Ca4SmB3O10 (Cm) | GGA-PBEsol | theoretical widest gap near the Fermi level 2.303 eV | theoretical gap between filled and empty levels 0.171 eV
KCrSeTe (R3m) | Hartree-Fock | theoretical widest gap near the Fermi level 6.851 eV | theoretical gap between filled and empty levels 6.851 eV
rock-salt cadmium sulfide, Lu(Cd) defect, dopant: Lu, 6.25% | TASK | theoretical widest gap near the Fermi level 1.338 eV | theoretical gap between filled and empty levels 0.000 eV; vs experiment: undoped CdS (hexagonal (greenockite)): band gap 2.42 eV (direct)
titanium dioxide-II, Ag(Ti) defect, dopant: Ag, 12.5% | WC (remark: doubtful: the moment doesn't fit the electron count, so bands are partly filled on this k-mesh) | theoretical widest gap near the Fermi level 1.582 eV | theoretical gap between filled and empty levels 0.000 eV; vs experiment: TiO2 (Pbcn): optical gap 3.18 eV (nanostructure, roughly, taken as an indirect gap, at an unstated temperature, by EELS and diffuse reflectance, on a nanocrystalline powder)
Rb2Ba3Cu2Sb2S10 (P-1), Cl(S) defect (next to 1 Sb), 1-in-20 replacement | HSE | theoretical widest gap near the Fermi level 1.193 eV | theoretical gap between filled and empty levels 1.012 eV | net spin moment of the cell 1 μB | largest spin moment on one atom 0.339 μB
Mg2SiO4 (Fd-3m), Lu substituting for Mg, 1 in 8 | HSE | theoretical widest gap near the Fermi level 4.676 eV | theoretical gap between filled and empty levels 0.514 eV | net spin moment of the cell 1 μB; vs experiment: undoped Mg2SiO4 (forsterite, Pnma): band gap 8.7 eV (300 K, normal-incidence specular reflectance)
Ca3ScCoO6 (R-3c) | PBE0 | theoretical widest gap near the Fermi level 5.457 eV | theoretical gap between filled and empty levels 5.457 eV
CdI2-type silicon disulfide, Re(Si) defect, 1-in-24 replacement | mBEEF | theoretical widest gap near the Fermi level 0.703 eV | theoretical gap between filled and empty levels 0.703 eV